First-principles data

CsCl-type AgZn, [111] axis strained uniaxially by +1% by PBE+D3 => calculated band gap 0.00 eV; vs measured: unstrained AgZn (phase not stated): band gap 0 eV (metallic, no gap)
La2TiFeO6 (R-3), -2% biaxial strain in the (0001) plane by DFT-PBE => calculated band gap 0.00 eV
GeGa₂Te₄ (I4̄m2), lattice fixed to that of GeSb₂Te₄ by DFT-PBEsol => calculated band gap 0.00 eV
Nb₄VC₂N₃ (P6̄m2) by DFT (LDA) => calculated band gap 0.00 eV
Ge7Si (Cmm2), +1% biaxial strain in the (001) plane by DFT-PBEsol => calculated band gap 0.00 eV
MgZnO₂ (R3̄m), (0001)-plane biaxial strain: -4.5% by GW (G0W0@PBEsol) => calculated band gap 4.92 eV; vs measured: Mg0.5Zn0.5O (alloy): band gap 4.5 eV (film, metastable solid solution)
Pb₃Zr₂TiO₉ (Amm2) by vdW-DF-cx => calculated band gap 2.70 eV
Ag₂ClI (R3̄m) by RPBE => calculated band gap 0.90 eV
SiAsCl (Ima2), under an applied pressure of 1.5 GPa by GW (G0W0@PBE) => calculated band gap 1.63 eV
InBN₂ (P3m1), under an applied pressure of 4 GPa by DFT (r2SCAN) => calculated band gap 1.20 eV
Rb₂PbO₃ (Cmc2₁), (001)-plane biaxial strain: -1% by mBJ => calculated band gap 2.58 eV
hexagonal Li₃Sb (P6₃/mmc), under an applied pressure of 4.5 GPa by DFT-PBEsol => calculated band gap 0.15 eV; vs measured: Li3Sb (hexagonal, P63/mmc): band gap 1.0 eV (n-type)
TiTaVSi₆ (P2) by MS2 => calculated band gap 0.00 eV
BCT-ZnO by HSE06@PBE => calculated band gap 2.49 eV; vs measured: ZnO (hexagonal (C6v)): band gap 3.44 eV (single crystal, direct)
TaRu₂ (Fd3̄m) by rSCAN => calculated band gap 0.00 eV
ε-GaTe (P6̄m2) by PBE0 => calculated band gap 1.46 eV; vs measured: GaTe (layered, C2/m): band gap 1.8 eV (0 K)
Au₂SbBi (P4/mmm) by DFT-PBE => calculated band gap 0.00 eV
4H-SiC (P63mc) by PBE+D3 => calculated band gap 2.31 eV; vs measured: band gap 3.26 eV (4H, 300 K)
GeF₂ (Pnma), (001)-plane biaxial strain: +1.5%, cell clamped out of plane by PBE0@PBE => calculated band gap 5.97 eV
SnO₂ (Pbca) by hybrid DFT (HSE06) => calculated band gap 2.94 eV; vs measured: SnO2 (P42/mnm): band gap 3.6 eV (300 K, optical)
PtRuNi₂Si₄ (Pm) by vdW-DF2 => calculated band gap 0.00 eV
BaCaTi₂O₆ (Amm2) by GLLB-SC => calculated band gap 4.16 eV
FeCoNi₂ (Pmm2), [001] axis strained uniaxially by +0.5% by DFT (LDA) => calculated band gap 0.00 eV
InGa₃Te₂Se₂ (P3m1), under uniaxial strain of +2% in the [0001] direction, other dimensions fixed by HSE06@PBE => calculated band gap 0.42 eV
ZnTeO₄ (F4̄3m) by revPBE => calculated band gap 1.81 eV
InGaPSb (P3m1), under an applied pressure of 6 GPa by DFT-PBEsol => calculated band gap 0.18 eV
Sr₃Fe₂O₅Br₂ (I4/mmm), (001)-plane biaxial strain: +0.5% by optB88-vdW (remark: not the ground state) => calculated band gap 0.00 eV
Cd₂AsI (R3m) by HSE03 => calculated band gap 0.36 eV
RuO2 (Pa-3) by HSEsol => calculated band gap 0.00 eV; vs measured: RuO2 (phase not stated): band gap 0 eV (metallic, no gap)
GeSi2N4 (Pm) by HSE06@PBE => calculated band gap 4.97 eV
CuMoN₂ (P6₃/mmc) by DFT-PBE => calculated band gap 0.00 eV
Mg₄H₇F (Amm2), [010] axis strained uniaxially by -1.5% by HSE06@PBE => calculated band gap 5.06 eV